Computed values

Within GGA-PBE, I6 Na3 Sc1 [Fm-3m] (under an applied pressure of 4.5 GPa) is found to have a cell volume per atom of 34.9 Å³ per atom.

Rh3CoO6 [Amm2] was studied in r²SCAN, where its maximum spin magnetic moment on a single atom equals 2.610 μ_B.

Within r²SCAN, Cd1 Cu1 Ga1 O3 [P3m1] is found to have a formation enthalpy of -1.17 eV per atom.

Within GGA-PBEsol, B20 cobalt monosilicide [P213] is found to have a wavenumber of the lowest-lying optical phonon at the Brillouin zone centre (negative if imaginary) of 207.8 1/cm.

spinel MgRh2O4 [Fd-3m] was studied in GGA-PBEsol, where its computed bandgap energy equals 1.06 eV.

titanium(IV) oxide (TiO2) [P42/mnm] (fixed SnO2 cell) was studied in rigid-ion Morse (force field), where its bulk modulus B equals 108 GPa. Measurements on unstrained TiO2 (rutile, P42/mnm) find a bulk modulus of 216 GPa (isothermal).

Within MACE-MPA-0 (machine-learned potential), a sheet of HfSTe (-0.5% biaxial strain in its plane) is found to have a total energy per atom referenced to zero strain of 0.410 meV per atom and a mean normal membrane stress (tension positive) of -0.313 N/m.

Nb1 Se4 W1 [P-6m2] (under biaxial strain of +3.6% in the (0001) plane, other dimensions fixed) was studied in r²SCAN, where its density of electronic states g(E) within roughly 0.2 eV on either side of the Fermi level equals 0.474 states/eV per atom.

Within GGA-PBE, Y2CdS4 [I-42d] (on the lattice of La2CdS4) is found to have a mean nearest-neighbour distance of 2.629 angstrom and a mean Y-site bond distance (CN = 6) of 2.797 angstrom.

Within LAK, Be2Sc [Fd-3m] (at 9 GPa) (remark: doubtful) is found to have a density of electronic states g(E) within roughly 0.2 eV on either side of the Fermi level of 0.365 states/eV per atom.

Within r²SCAN, Br5 Cl1 Cs2 Pb2 [Fmm2] (biaxial ε∥ = -2.4%, (010) plane) is found to have a harmonic mean of the directional hole effective masses of 0.262 m_0, a total energy per atom referenced to zero strain of 6.287 meV per atom and an avg. in-plane stress (+ = tension) of -1.051 GPa.

Fe1 Ni3 [R-3m] was studied in GGA-PBE, where its cell volume per atom equals 11.1 Å³ per atom. In the lab, Fe1 Ni3 (Pm-3m) shows a volume of 11.14 Å³/atom (diffraction).

MoAg [P4/mmm] (+1.2% biaxial strain in the (001) plane) was studied in GGA-PBEsol (remark: doubtful), where its total energy per atom referenced to zero strain equals 4.982 meV per atom.

GaB5N3P3 [P3m1] (at 4.5 GPa) was studied in rev-vdW-DF2, where its density of electronic states g(E) within roughly 0.4 eV on either side of the Fermi level equals 0.102 states/eV per atom.

Within GGA-PBEsol, Ca1 Hf4 O12 Sn2 Sr1 [I4/mmm] (remark: doubtful: it includes the strain energy of another functional's geometry) is found to have a formation enthalpy of -3.12 eV per atom.

wurtzite cadmium monosulfide (uniaxial strain ∥ [11-20]: -2%) was studied in GGA-PBEsol (remark: doubtful), where its εs equals 9.6. As measured, unstrained CdS (hexagonal, P63mc) has a static permittivity of 8.9 (single crystal).

Ag1 Au3 Bi1 In1 [P-6m2] was studied in GGA-PBE, where its cell volume per atom equals 21.4 Å³ per atom.

Within r²SCAN, B2 O6 Rb2 V1 [R-3m] is found to have a total magnetic moment per atom of 0.09 Bohr magnetons per atom.

Hg2 S1 Te1 [P3m1] (fixed Cd2STe cell) was studied in GGA-PBE (remark: without LO-TO splitting), where its maximum zone-center phonon frequency (no LO-TO splitting) equals 227 1/cm.

Within PET-MAD-S 1.6 (machine-learned potential), delafossite silver indium oxide [R-3m] (biaxial ε∥ = +0.5%, (0001) plane) is found to have a total energy per atom referenced to zero strain of 0.452 meV per atom and an avg. in-plane stress (+ = tension) of 0.967 GPa.

Within GGA-PBEsol, WC-type hafnium monosulfide (remark: doubtful) is found to have a density of electronic states g(E) within roughly 0.2 eV on either side of the Fermi level of 0.069 states/eV per atom.

Within GGA-PBEsol, Bi1 Ge1 In1 Te4 [I-4m2] is found to have a density of electronic states g(E) within roughly 0.2 eV on either side of the Fermi level of 0.383 states/eV per atom.

Within GGA-PBE, a sheet of Cr2I2ClBr3 is found to have a total magnetic moment per atom of 0.75 Bohr magnetons per atom.

rock salt ZrSe was studied in GGA-PBEsol, where its density of electronic states g(E) within roughly 0.2 eV on either side of the Fermi level equals 0.775 states/eV per atom and its ⟨vF⟩ equals 6.846 10⁵ m/s.